Calculated properties

Sn2YN3 (#164) was studied in DFT-HSE06, where its bulk modulus B0 equals 156 GPa.
Within rMS-RPBEl, CdHg2ZnTe2S2 (Cm) (remark: doubtful: it includes the strain energy of another functional's geometry) is found to have a ΔH_mix relative to CdHg2ZnTe4 (Cm) and CdHg2ZnS4 (Cm) of 52.32 meV per atom.
Ag3CuS2 (R-3m) was studied in PET-OMat-S (machine-learned potential) (remark: without LO-TO splitting), where its highest Γ-point phonon frequency equals 418 1/cm.
TiLuN2 (#166) was studied in r2SCAN+SOC, where its calculated E_gap equals 0.0 eV.
Experimentally, CuSbS2 (Pnma) has a = 6.018, b = 3.796, c = 14.495 Å (diffraction, on the paper's own axes). Experimentally, unstrained CuSbS2 (chalcostibite, Pnma) has a density of 4.95 g/cm³ (natural mineral). Within DFT-r2SCAN, chalcostibite copper antimony disulfide (#62) (+1.5% strain applied along the [100] axis) is found to have an a of 6.174 Å, a cell length b of 3.783 Å, a lattice constant c of 14.51 Å, a density of 4.890 g/cc, an average nearest-neighbor distance ⟨dNN⟩ of 2.333 Å and a shortest Cu–neighbor distance in the first coordination shell of 2.289 Å.
Experiment gives unstrained BiNbO4 (P-1) a band gap of 3.36 eV (powder, diffuse reflectance). Within DFT (LDA), BiNbO4 (C2/c) (+1% biaxial strain in the (001) plane) is found to have a calculated lowest direct band-gap energy E_dir of 2.730 eV.
Ca3Se2Te (P-3m1) was studied in DFT-r2SCAN, where its density equals 3.973 g/cc, its average nearest-neighbor distance ⟨dNN⟩ equals 3.024 Å, its a equals 4.303 Å, its lattice constant c equals 10.57 Å and its Ca-site bond length averaged over the 6 nearest neighbours equals 3.048 Å.
Within optB88-vdW, Sc4Sb3Se (#221) is found to have a cell volume per atom of 24 Å^3/atom.